Computed values

With DFT-r2SCAN, we obtain for La$_8$Sb$_3$I$_8$ (space group P-3m1) a net spin moment of 0.10 Bohr magnetons per atom.

With DFT-PBE, we obtain for Mg$_2$FeH$_6$ (space group Fm-3m) a net spin moment of 0.00 Bohr magnetons per atom.

With DFT-PBE, we obtain for K$_2$TiF$_6$ (space group P-3m1) a density of 2.83 g/cm^3, a signed distance to the hull of all other phases (positive above) of 13 meV per atom and a cohesive energy of the solid of 4.81 eV/atom. Experiment gives it a density of 3.012 g/cm³ (relative density).

With DFT-HSE06, we obtain for K$_7$As$_3$ (space group Amm2) a computed smallest direct band-gap energy E$_g$,dir of 0.75 eV and a density of 2.28 g/cm^3.

With DFT-r2SCAN, we obtain for BaPdP (space group P213) an E$_f$ of -1.11 eV/atom.

With DFT-HSE06, we obtain for PbLuO$_2$Cl (space group P2$_1$/m) a computed E$_{gap}$ of 4.29 eV.

With r²SCAN+U, we obtain for NaLiFeO$_3$ (space group Fdd2) a density of 3.78 g/cm^3 and a signed distance to the hull of all other phases (positive above) of 8 meV per atom.

With r²SCAN+rVV10, we obtain for KBe$_2$F$_5$ (space group I-42m) an E$_f$ of -3.38 eV/atom.

With r²SCAN+U, we obtain for V$_3$O$_5$ (space group Cm) a mean atomic volume of 11.2 A^3/atom. When V3O5 (C2/c) is measured, the volume is 10.17 Å³/atom (diffraction).

With DFT-PBE, we obtain for LiCuAl$_2$S$_4$ (space group I-4) a computed E$_{gap}$ of 2.40 eV.

With r²SCAN+U+rVV10, we obtain for Na$_3$Mn$_2$CrO$_6$ (space group C2/m) a maximum local magnetic moment of 3.34 μB, a μ_0M_s of 0.00 T and an energy of the lowest non-ferromagnetic order relative to the ferromagnetic state of -37 meV per magnetic atom.

Calculations on (SBrF$_2$)(BF$_4$) (space group P-1) with r²SCAN+D4 yield a net spin moment of 0.00 Bohr magnetons per atom.